According to EAM (force field), hexagonal Pt<sub>5</sub>Au in P-62m, no. 189 has a volume of 15.5 Å3/atom.
According to PBEsol, YMnFeSi2 in C2 has a volume of 14.8 Å3/atom.
At the PET-MAD-S 1.6 (machine-learned potential) level, Fr2NaLiSe2 in P-4m2 shows a volume of 32.8 Å3/atom.
At the PBEsol level, monoclinic Pb<sub>3</sub>CdSeTe<sub>3</sub> in Cm, no. 8 (pressure: 4 GPa) shows a volume of 28.4 Å3/atom.
According to PET-OMat-S (machine-learned potential), tetragonal FeCu<sub>7</sub> in I4/mmm, no. 139 has a volume of 11.9 Å3/atom.
According to r2SCAN+D3(BJ), cubic CO<sub>2</sub> in Pa-3, no. 205 (pressure: 1 GPa) has a volume of 12.7 Å3/atom. In experiments on CO2 (Pa-3) at ambient pressure, the volume is 14.82 Å³/atom (150 K, diffraction).
According to PBEsol, orthorhombic MnAu<sub>5</sub> in Pmmn, no. 59 (ferromagnetic) has a volume of 16.6 Å3/atom.
At the PBEsol level, orthorhombic AgAu<sub>5</sub>Cu in Imm2, no. 44 shows a volume of 16.2 Å3/atom.